First-principles data

TiAg3 [#129] was studied in PBEsol, where its mean atomic volume equals 16.6 A^3/atom.
Within PET-MAD-S 1.6 (machine-learned potential), ordered Mg0.2Cd0.4Hg0.4Te [#119] (-1% uniaxial strain parallel to [001]) is found to have a mean atomic volume of 35.0 A^3/atom.
Within PBEsol, ordered Hg0.4Zn0.6S0.4Se0.6 [#44] is found to have a mean atomic volume of 23.4 A^3/atom.
Pb4CGe3 [#156] was studied in MS1, where its mean atomic volume equals 27.0 A^3/atom.
Rh2AgGe [#123] (P4/mmm atomic arrangement with 67% mixed pairs) was studied in PBEsol, where its mean atomic volume equals 14.4 A^3/atom.
ordered Cd2SnS0.5Te2.5 [#156] was studied in r²SCAN, where its mean atomic volume equals 28.0 A^3/atom.
ZrS2Br2 [#12] was studied in HSE06+D3, where its mean atomic volume equals 27.2 A^3/atom.
Ni2AgCuIn8 [#89] was studied in r²SCAN, where its mean atomic volume equals 19.6 A^3/atom.
CaZrO3 [#167] was studied in MACE-MPA-0 (machine-learned potential), where its mean atomic volume equals 13.6 A^3/atom. As measured, CaZrO3 (Pm-3m) has a volume of 12.99 Å³/atom (diffraction).
La3Ni2O7 [#139] was studied in r²SCAN, where its mean atomic volume equals 12.5 A^3/atom. Measurements on La3Ni2O7 (Cmcm) find a volume of 12.56 Å³/atom (diffraction).
Within HSE06, Cr3Cu [Cmmm] is found to have a mean atomic volume of 11.3 A^3/atom.
CaAu5Si2 [#71] was studied in r²SCAN, where its mean atomic volume equals 19.0 A^3/atom.
theta-Ni2Si [#194] was studied in PBEsol, where its mean atomic volume equals 10.6 A^3/atom. In experiments on it, the volume is 10.51 Å³/atom (diffraction).
Within HSE06, RhCu11 [#12] is found to have a mean atomic volume of 12.1 A^3/atom.
Within PBEsol, Mn5Co6Si [#71] ((001) plane strained biaxially by +4.5%) is found to have a mean atomic volume of 11.6 A^3/atom.
Mo5Cu [C2/m] was studied in PBEsol, where its mean atomic volume equals 14.9 A^3/atom.